DFT results

Calculations on ordered Sn0.25Ge0.125Si0.625 (space group Cm, monoclinic) with GFN1-xTB (tight binding) yield an arithmetic mean of the Voigt and Reuss shear moduli of 30.50 GPa, a VRH Young's modulus of 80.00 GPa, a polycrystalline Poisson's ratio ν (Hill average) of 0.311, an empirically estimated Vickers hardness of 4.606 GPa, a speed of sound (longitudinal, polycrystalline) of 5.379 km/s and a shear sound speed (polycrystalline) of 2.815 km/s.
Experiment gives unstrained LaAlO3 (Pm-3m) a volume of 11.08 Å³/atom (diffraction). Calculations on cubic LaAlO3 (space group Pm-3m) (+1% biaxial strain in the (111) plane) with PBE yield a cell volume per atom of 11.3 A^3/atom.
Experiment gives Li2SrSnS4 (I-42m) a band gap of 3.1 eV (powder, optical absorption edge). Calculations on Li2SrSnS4 (space group I-42m) with PBE+D3(BJ) yield a calculated band gap of 2.29 eV.
Calculations on Li2BiNbO6 (space group R-3, rhombohedral) with PBEsol (remark: doubtful) yield a mh* (harmonic average over directions) of 2.083 m₀.
With MS2, we obtain for NaCl-type gallium phosphide a D(E) averaged from about 0.2 eV below to about 0.2 eV above EF of 0.521 states/eV per atom, an average band velocity magnitude at EF of 7.937 10⁵ m/s and an energy relative to zinc blende of 420.3 meV per atom.
With PET-OMat-S (machine-learned potential), we obtain for MnFeNi6 (space group P4/mmm, tetragonal) (+1.2% biaxial strain in the (001) plane) a cell volume per atom of 11.3 A^3/atom.
Experiment gives ZnGeN2 (Pna21) a band gap of 3.2 eV. Calculations on ZnGeN2 (space group P21/c) with LDA yield a calculated band gap of 2.02 eV.
With LDA, we obtain for magnesium titanate (MgTiO3) (space group I4/mcm, tetragonal) (remark: doubtful) a me* of 0.77 m₀.
In the lab, ScYO3 (phase not stated) shows a band gap of 5.8 eV (film, co-sputtered on Ge). With PBEsol, we obtain for ScYO3 (space group P63/mmc, hexagonal) a calculated band gap of 3.23 eV.
Calculations on NiCu3 (space group R-3m, rhombohedral) (+2% biaxial strain in the (0001) plane, other dimensions held) with PBEsol yield a D(E) averaged from about 0.2 eV below to about 0.2 eV above EF of 0.530 states/eV per atom, an average band velocity magnitude at EF of 5.313 10⁵ m/s, an E_strain of 10.66 meV per atom and a direction-averaged in-plane stress σip (positive for tension) of 7.643 GPa.
Calculations on CrFeB2 (space group I41md, tetragonal) (+2% uniaxial strain along [110], other dimensions held) with PBE yield a D(E) averaged from about 0.2 eV below to about 0.2 eV above EF of 0.561 states/eV per atom, a spin polarisation near the Fermi level of -17.53 %, a maximum spin magnetic moment on a single atom of 1.596 μ_B, an E_strain of 5.467 meV per atom and a σ_uniaxial (tensile > 0) of 10.47 GPa.
Calculations on NbNiSi (space group F-43m, cubic) with PET-OMat-S (machine-learned potential) yield a cell volume per atom of 15.2 A^3/atom.